First-principles data

## trigonal GaAl2N2As (#156)
LDA results
DOS near EF (about ±0.4 eV): 0.132 states/eV per atom

## rhombohedral Ta2RuNiSi2 (11-20) surface (#160), 8.1 Å thin film
HISS results
calculated minimum direct band gap: 0.186 eV

## orthorhombic Mg5PdZn2 (#69), substitutional Ag on the Pd site (Ag_Pd), 1 in every 4 substituted
PBEsol results
remark: doubtful
DOS near EF (about ±0.4 eV): 0.311 states/eV per atom

## monoclinic MnPtSe2S2 (#10)
r²SCAN+rVV10 results
remark: not the ground state
total magnetic moment per atom: 0.5 μB/atom

## tetragonal NbPd9Al2 (#123), neutral vacancy on the Al sublattice (V_Al), relative to the pure elements, supercell of 48 atoms
HSE06 results
remark: doubtful: it includes the strain energy of another functional's geometry
E_f: 4.1 eV

## tetragonal AgCuHgGeSe4 (#82), substitutional Ga on the Hg site (Ga_Hg), 1 in every 4 substituted
MACE-MPA-0 (machine-learned potential) results
substitutional energy: -0.4 eV

## orthorhombic LaFe2C2 (#70)
HSE06 results
remark: doubtful: it includes the strain energy of another functional's geometry
enthalpy of formation: 0.4 eV per atom

## orthorhombic Pt13Ni3 (#38), neutral vacancy on the Ni sublattice (V_Ni) (next to 1 Ni and 11 Pt), 32-atom simulation cell, Ni-rich chemical potentials
MACE-MPA-0 (machine-learned potential) results
E_f: 1.1 eV

## rhombohedral TiTaCo3Cu (#160), substitutional Sc on the Ti site (Sc_Ti), 1 in every 4 substituted
r²SCAN+rVV10 results
substitutional energy: 0.1 eV

## monoclinic Hf2TiSnTe6S2 (#10)
r²SCAN+D3(BJ) results
DOS near EF (about ±0.4 eV): 0.302 states/eV per atom
ΔE_mix vs. P2/m Hf2TiSnS8 and P2/m Hf2TiSnTe8: 9.044 meV/atom

## trigonal Rb3HCl2 (#164)
PBEsol results
electron effective mass: 0.46 m₀

## tetragonal HfW4O12 (#139), substitutional Mo on the W site (Mo_W), 1 in every 16 substituted
r2SCAN results
lattice constant a: 7.605 Å
cell parameter along the c axis: 7.283 Å
⟨dNN⟩ (dopant site, 6-fold coordination): 1.965 Å
per-atom volume change ΔV/V0: 0.000 %

## cubic ScAu2Al (1 1 0) surface (#225), 9.2 Å thin film
vdW-DF-cx results
vacuum work function: 3.9 eV

## tetragonal Ag2CuPS4 (#82)
PBEsol results
elastic tensor component C13: 65.83 GPa
elastic tensor component C33: 84.96 GPa
elastic tensor component C44: 11.40 GPa
ν (Hill average): 0.410
vL (polycrystal): 4.495 km/s
transverse elastic wave velocity in the polycrystal: 1.757 km/s

## SrNiF4, (010) surface slab, ≈7-Å-thick layer with the outermost F substituted by Cl, indices in the ordered crystal's lattice basis
HSE06 results
E_vac − E_VBM: 8.5 eV

## IrPtGe4 (I41/amd), (110) surface, 4.2 Å film
HSE06 results
vacuum work function: 4.5 eV

## orthorhombic lithium ozonide (1 0 0) surface (#44), 4.1 Å thin film
PET-MAD-S 1.6 (machine-learned potential) results
surface energy per unit area: 0.4 J m-2

## Hf2TiMoN2 (Amm2), (010) surface, 3.7 Å film
HISS results
calculated electronic band gap: 0.0 eV

## trigonal LaScNi2Ga2 (10-10) surface (#164), 7.4 Å thin film
PBEsol results
remark: doubtful: the cells may differ in a second way, such as a distortion that only some of them made, so their differences needn't come from the stated change
DOS near EF (about ±0.2 eV): 0.606 states/eV per atom

## MgZn6Se5Te2 (R3m)
r2SCAN results
calculated largest gap near EF: 0.798 eV
calculated occupied-unoccupied gap: 0.798 eV

## orthorhombic Sr5Ag2In (#69), substitutional Ba on the Sr site (Ba_Sr) (9-fold site), 1 in every 20 substituted
r2SCAN results
DOS near EF (about ±0.4 eV): 0.744 states/eV per atom

## monoclinic Ga4N3As (0 1 0) surface (#8), 6.7 Å thin film
LDA results
remark: doubtful: it includes the strain energy of another functional's geometry
surface energy per unit area: 0.8 J m-2

## CsYbS2 (R-3m), (11-20) surface, 5.9 Å film
SCAN+rVV10 results
remark: 4f levels left out
E_vac − E_VBM: 4.0 eV

## α-stannous sulfide (#62), substitutional Ge on the S site (Ge_S), 1 in every 16 substituted
HSE06 results
calculated largest gap near EF: 0.504 eV
calculated occupied-unoccupied gap: 0.000 eV
experimental value: undoped SnS (orthorhombic, Pnma): band gap = 1.1 eV (approximate)

## trigonal Ge5C (#164), neutral Ge self-interstitial (Ge_i), supercell size: 36 atoms
HSE06 results
calculated occupied-unoccupied gap: 0.000 eV

## tetragonal Ti3GaC (1 0 1) surface (#127), 11.8 Å thin film
HISS results
vacuum work function: 3.3 eV

## tetragonal Ir2Co3 (#139)
GAM results
total magnetic moment per atom: 1.2 μB/atom

## perite (PbBiO2Cl), (1 1 0) slab, 15.3 Å thin film
PBEsol results
calculated electronic band gap: 2.1 eV
experimental value: PbBiO2Cl (Cmcm): optical gap = 2.45 eV (at an unstated temperature, by diffuse reflectance, on a powder)

## famatinite-type Cu3AsSe4, substitutional Te on the Se site (Te_Se), 1 in every 16 substituted
r2SCAN results
lattice constant a: 5.592 Å
cell parameter along the c axis: 11.11 Å
⟨dNN⟩ (dopant site, 4-fold coordination): 2.553 Å
per-atom volume change ΔV/V0: 1.469 %

## tetragonal CsSrBi (#129), substitutional K on the Sr site (K_Sr), 1 in every 8 substituted
r2SCAN results
maximum site-projected spin moment: 0.092 μ_B

## triclinic Y4AlGa3O12 (#2)
HLE16 results
electron effective mass: 0.62 m₀

## monoclinic V3Se4 (1 1 0) surface (#12), 16.0 Å thin film
PBEsol results
remark: not the ground state
surface energy per unit area: 0.9 J m-2